Task: estimate the DFT-r2SCAN result for In3O (space group R-3c, No. 167).
Answer: volume 20.4 Å³/atom

Q: What does r²SCAN+rVV10 give for Zr2SSe3 (space group Pm, No. 6)?
A: The volume is 25.0 Å³/atom.

Task: estimate the DFT-PBEsol result for Ti3TaNb2GeSi2 (space group Amm2, No. 38).
Answer: volume 15.7 Å³/atom

Task: estimate the MACE-MPA-0 (machine-learned potential) result for Y3AsOS2 (space group C2/m, No. 12).
Answer: volume 22.1 Å³/atom

Q: What does PET-MAD-S 1.6+D3(BJ) (machine-learned potential) give for oxammite (C2H10N2O5) (P = 2 GPa)?
A: The volume is 7.3 Å³/atom.
In the lab, C2H10N2O5 (P21212) at ambient pressure shows a volume of 8.27 Å³/atom (diffraction).

Task: estimate the DFT-PBEsol result for Sc6Zn6SnPb2 (space group C2/m, No. 12).
Answer: volume 19.1 Å³/atom

Task: estimate the r²SCAN+rVV10 result for W2V2STe7 (space group P3m1) (+2% biaxial strain in the (0001) plane).
Answer: volume 25.6 Å³/atom

Q: What does DFT-PBEsol give for YNiPb (space group P63/mmc)?
A: The volume is 20.6 Å³/atom.

Q: What does DFT-HSE06 give for RhCuAl4 (space group C2/m, No. 12)?
A: The volume is 14.2 Å³/atom.

Q: What does HSE03 give for U2W (space group I4/mmm)?
A: The volume is 18.6 Å³/atom.

Task: estimate the DFT-PBEsol result for PdAg3 (space group P63/mmc, No. 194).
Answer: volume 16.1 Å³/atom

Q: What does DFT-HSE06 give for NaCaCoH6 (space group F-43m, No. 216)?
A: The volume is 9.4 Å³/atom.

Q: What does HSE06+D3(BJ) give for C10H6Br2AgI4N2 (space group P-1, No. 2)?
A: The volume is 17.8 Å³/atom.

Q: What does MACE-MPA-0 (machine-learned potential) give for LuCu2As2 (space group P-3m1, No. 164)?
A: The volume is 18.2 Å³/atom.

Q: What does DFT-PBEsol give for MgHg3STe3 (space group Pmm2, No. 25)?
A: The volume is 31.4 Å³/atom.

Q: What does DFT-PBEsol give for TiV3Rh12 (space group Im-3m, No. 229)?
A: The volume is 13.5 Å³/atom.